Simulation summary

1. HfRh₃B [Pm3̄m]: CHGNet 0.3.0 (machine-learned potential) bulk modulus B 222 GPa
2. Ni₂Fe₂Co₃ [R3m]: DFT-PBEsol DOS within ~0.2 eV of E_F 1.191 states/eV per atom, spin polarisation of the electronic states near the Fermi level -39.82 %, maximum local spin moment 2.319 μB
3. Y₂ScGaO₆ [R3̄]: SevenNet-l3i5+D3(BJ) (machine-learned potential) elastic tensor component C44 45.45 GPa, VRH Poisson's ratio 0.301, isotropic aggregate V_P 6.394 km/s, transverse sound velocity v_t of the polycrystalline aggregate 3.412 km/s, Debye temperature (elastic) 495.6 K
4. AgH₄C₂N₃Se₂ [P2₁/c]: r2SCAN+D3(BJ) conduction-band effective mass 1.31 m0
5. InGa₅BAs₇ [R3m]: PET-OMAD-S (machine-learned potential) E_f -0.1 eV atom⁻¹
6. ordered Co₂AlSi₁.₅Ge₀.₅ [Cm]: DFT-PBEsol mean atomic volume 12 Å³ per atom
7. Sr₂MgSO₆ [Fm3̄m]: SevenNet-0 (machine-learned potential) (remark: without LO-TO splitting) maximum zone-center phonon frequency (no LO-TO splitting) 881 cm^-1
8. Na₂CAs₂ [I4/mmm]: HSE06+BSE binding energy of the lowest Q = 0 exciton 0.440 eV
9. Mn₂IrZn₂PtAl₂ [P4̄m2]: hybrid DFT (HSE06) E_f -0.5 eV atom⁻¹
10. Li3Tl [Fm-3m]: WC bulk modulus B 27 GPa
11. La2InGa [P4/mmm]: PBEsol+SOC DOS within ~0.2 eV of E_F 0.608 states/eV per atom
12. Al₃N₂As [R32]: rVV10 bulk modulus B 39 GPa
13. CuO [Cmce], started as Cmc21: rev-vdW-DF2 mean atomic volume 10 Å³ per atom; vs experiment: CuO (C2/c): volume = 10.13 Å³/atom (diffraction)
14. ordered CsPbAs₀.₅P₀.₅ [R3m]: vdW-DF2 theoretical minimum vertical band gap 0.823 eV
15. Y₅Ga₃N₈ [C222]: DFT-PBEsol strong-absorption edge at α = 10 × 10⁴ cm⁻¹ 2.063 eV, reflectance at 589 nm 33.23 %, refractive index at 589 nm 3.649, extinction coefficient at 589 nm 0.499, refractive index at 193 nm 2.559, extinction coefficient at 193 nm 1.633
16. Cs₃NbO₂S₂ [Imm2]: DFT-PBEsol E_f -1.8 eV atom⁻¹